{"compound": "HgAg2GeS3Te", "space_group": "#8", "system": "(010)-oriented surface, 8.0 Å slab", "method": "HSE", "electron affinity (EA) [eV]": 4.23}
{"compound": "ordered W0.5Mo0.5Se0.5Te1.5", "space_group": "#6", "system": "bismuth substitutional on tellurium (site 3 of 6), dopant: Bi, 16.7%", "method": "rev-vdW-DF2", "average DOS within approximately ±0.4 eV of the Fermi level [states/eV per atom]": 0.444}
{"compound": "GaMn4Ge", "space_group": "#63", "method": "r²SCAN", "spin polarisation of the electronic states near the Fermi level [%]": -40.51, "maximum spin magnetic moment on a single atom [μ_B]": 3.950}
{"compound": "Mo2FeKO8", "space_group": "#164", "system": "neutral oxygen vacancy defect (1-fold site), 36-site supercell", "method": "r²SCAN", "maximum spin magnetic moment on a single atom [μ_B]": 3.937}
{"compound": "RhIrMo4Nb2", "space_group": "#6", "method": "r²SCAN+SOC", "remark": "doubtful: it includes the strain energy of another functional's geometry", "ΔH_mix relative to NbMo2Ir (Ama2) and NbMo2Rh (Ama2) [meV atom⁻¹]": -1.982}
{"compound": "RhV3Hf2", "space_group": "#166", "system": "zirconium substitutional on hafnium, 1 in every 8 substituted", "method": "GGA-PBEsol", "remark": "doubtful: the average over energy may be far from the value at the Fermi level itself, and can even change the other way", "average DOS within approximately ±0.4 eV of the Fermi level [states/eV per atom]": 0.924}
{"compound": "thortveitite-type indium disilicate", "system": "niobium substitutional on silicon, dopant: Nb, 25%", "method": "HISS", "remark": "doubtful: differences from other cells or methods may come from unequal k-meshes, smearings or other settings", "maximum spin magnetic moment on a single atom [μ_B]": 0.506}
{"compound": "Ni2La3Ge2", "space_group": "#71", "system": "(100)-oriented surface, 6.4 Å slab", "method": "HSE", "calculated VBM–CBM gap [eV]": 0.00}
{"compound": "NiRhRu4", "space_group": "#156", "system": "(11-20)-oriented surface, 5.3 Å slab", "method": "GGA-PBEsol", "calculated VBM–CBM gap [eV]": 0.00}
{"compound": "VSe2", "space_group": "P63/mmc", "method": "PBEsol+DMFT", "largest screened d-shell local moment in the paramagnetic phase [μ_B]": 0.606, "largest instantaneous d-electron local moment [μ_B]": 1.919, "quasiparticle mass enhancement": 1.595}
{"compound": "Ag5Ti2", "space_group": "#139", "method": "EAM (force field)", "single-crystal elastic constant C44 [GPa]": 47.39, "Poisson's ratio (Hill)": 0.364, "speed of sound (longitudinal, polycrystalline) [km/s]": 3.994, "isotropic aggregate VS [km/s]": 1.848, "Debye temperature from elastic wave velocities [K]": 239.0}
{"compound": "Hf7NbRh2Zn2", "space_group": "Cm", "system": "close pair", "method": "r²SCAN", "remark": "doubtful", "defect–defect interaction energy (negative if attractive) [eV]": -0.115}
{"compound": "Al2Co2Ge", "space_group": "#164", "system": "neutral germanium antisite on the aluminum site, 30-site supercell", "method": "GGA-PBEsol", "average DOS within approximately ±0.4 eV of the Fermi level [states/eV per atom]": 0.569}
{"compound": "AuMg7", "space_group": "#225", "system": "manganese substitutional on magnesium (next to 12 Mg), 1 in every 56 substituted", "method": "GGA-PBEsol", "spin polarisation of the electronic states near the Fermi level [%]": -0.74, "maximum spin magnetic moment on a single atom [μ_B]": 3.441}
{"compound": "Mo2Ti3", "system": "thin film exposing the (0001) face, around 9 Å thick, {111} surface in the parent cubic setting, substitutional V on the outermost Ti sites", "method": "MS0", "remark": "doubtful", "workfunction [eV]": 4.26}
{"compound": "RuTiPb2O6", "space_group": "#6", "method": "HSE06+D3", "calculated VBM–CBM gap [eV]": 0.57}
{"compound": "ZnCo2ScGe2", "space_group": "#164", "system": "magnesium substitutional on zinc, 1 in every 6 substituted", "method": "N12", "average DOS within approximately ±0.4 eV of the Fermi level [states/eV per atom]": 0.676}
{"compound": "La2MgP2", "system": "thin film exposing the (100) face, thickness: approx. 12 Å, indexing: ordered cell", "method": "HSE12s", "workfunction [eV]": 2.88}
{"compound": "SnZr3O8", "space_group": "#71", "method": "HSE", "theoretical density [g cm⁻³]": 5.706, "average nearest-neighbor distance [Å]": 2.079, "lattice constant a [Å]": 6.475, "unit-cell edge length b [Å]": 6.819, "lattice parameter c [Å]": 6.860, "mean separation ⟨d⟩ between tin and its 6 closest neighbors [Å]": 2.074}
{"compound": "Ta3W2Mo", "space_group": "P2/m", "system": "(100) surface, 5.6 Å film", "method": "optB88-vdW", "remark": "doubtful: it includes the strain energy of another functional's geometry", "surface formation energy [J/m2]": 3.33}
{"compound": "AgCu2MnSe4", "space_group": "I-42m", "method": "PBEsol+DMFT", "largest screened d-shell local moment in the paramagnetic phase [μ_B]": 3.492, "largest instantaneous d-electron local moment [μ_B]": 3.721}
{"compound": "pyrite-type platinum diphosphide", "system": "cobalt substitutional on platinum, 1 in every 8 substituted", "method": "WC", "calculated largest Eg near the Fermi energy [eV]": 0.884, "calculated HOMO-LUMO gap [eV]": 0.000}
{"compound": "diiron boride", "space_group": "#140", "method": "SevenNet-0 (machine-learned potential)", "volume [Å3/atom]": 9.0, "expt.": "volume 9.24 Å³/atom (diffraction)"}
{"compound": "Ga2AlIr2La2", "space_group": "#8", "method": "GGA-PBEsol", "ΔHf [eV per atom]": -0.73}